formula; space group; case; method; remark; result; experimental value
orthorhombic ordered TiGa0.5Al0.5; Pmmm; -; PET-OMAD-S (machine-learned potential); -; K0 114 GPa; -
rhombohedral SbFeNi2O6; R3; +2% (0001) biaxial strain; PBE; -; calculated VBM–CBM gap 0.00 eV; -
orthorhombic CoCuSn8; C222; lattice fixed to that of CoAuSn8; vdW-DF-cx; -; density of electronic states g(E) within roughly 0.2 eV on either side of the Fermi level 0.482 states/eV per atom; -
monoclinic Pt3NiGeSi3; Pm; +3% [001] uniaxial strain; LDA; -; calculated VBM–CBM gap 0.00 eV; -
Na2TlBC2; P-6m2; -; PBEsol; -; "ρ_calc 5.166 g/cc; length of lattice vector c 8.819 angstrom"; -
tetragonal Ba4PbHf5O15; P4/mmm; -; r2SCAN; -; hole eff. mass (directional harmonic avg.) 1.749 mₑ; -
NiAgCuIn; Pmmm; -; SevenNet-0 (machine-learned potential); -; mean atomic volume 15.3 A^3/atom; -
SnGe; I212121; -1.6% biaxial strain in the (001) plane; GFN1-xTB (tight binding); -; mean atomic volume 27.8 A^3/atom; -
Re2CuAl; Pmmm; -; MACE-MPA-0 (machine-learned potential); -; mean atomic volume 14.1 A^3/atom; -
monoclinic ordered In0.75Ga0.25N; Cm; +2.4% (100) biaxial strain; PBE+D3(BJ); doubtful: the gap is so narrow that the bands may be crossed or inverted; calculated VBM–CBM gap 0.04 eV; -
rhombohedral ordered Hg0.5Zn0.5Se0.5Te0.5; R3m; -; PBE; without LO-TO splitting; top zone-centre optical mode 193 1/cm; -
orthorhombic NbCoCu; Imma; -1.6% (001) biaxial strain; PBEsol; -; "lattice parameter along the a axis 4.603 angstrom; cell parameter along the b axis 4.765 angstrom; length of lattice vector c 6.870 angstrom; ρ_calc 9.493 g/cc; nearest-neighbor distance averaged over all atoms 2.471 angstrom; smallest first-neighbour distance of copper 2.302 angstrom"; -
tetragonal ScAg4; I4/m; -; PBEsol; -; mean atomic volume 17.2 A^3/atom; volume = 17.58 Å³/atom (diffraction)
cubic BP; -; -; LDA; -; mean atomic volume 11.3 A^3/atom; volume = 11.77 Å³/atom (diffraction)
hexagonal ZnAl2GeO6; P-6m2; -; r2SCAN; -; formation energy from the elements -2.20 eV per atom; -
cubic PtAu; Pm-3m; -; PBE; -; K0 184 GPa; -
Na2HgO2; I4/mmm; -; HSE06@PBE; -; calculated minimum direct band gap 3.273 eV; -
Ba2BiTaO6; R-3; -2% biaxial strain in the (0001) plane; PET-MAD-S 1.6 (machine-learned potential); -; "E_strain 8.993 meV/atom; average in-plane stress (σxx + σyy)/2 (tensile > 0) -4.524 GPa"; -
rhombohedral ordered Sn0.5Ge2.5N4; R-3m; -; PBE; -; mean atomic volume 10.8 A^3/atom; -
TiSTe; -; sheet, on the lattice of HfSTe; PBEsol; -; workfunction 5.28 eV; -
Nb2SiC; P4/mmm; +1% biaxial strain in the (001) plane; MACE-MPA-0 (machine-learned potential); -; mean atomic volume 14.2 A^3/atom; -
tetragonal PbSi4C3Ge2; I-4m2; -; MACE-MPA-0 (machine-learned potential); doubtful: it relaxed to a cell whose proportions differ from the given one's by over 8%; mean atomic volume 15.9 A^3/atom; -
triclinic Cs2Li2SiO4; P-1; -3.6% (100) biaxial strain; HSE06@PBE; -; calculated minimum direct band gap 5.907 eV; -
HfSe2; P63/mmc; at 2 GPa; PBE+D3(BJ); -; mean atomic volume 23.0 A^3/atom; -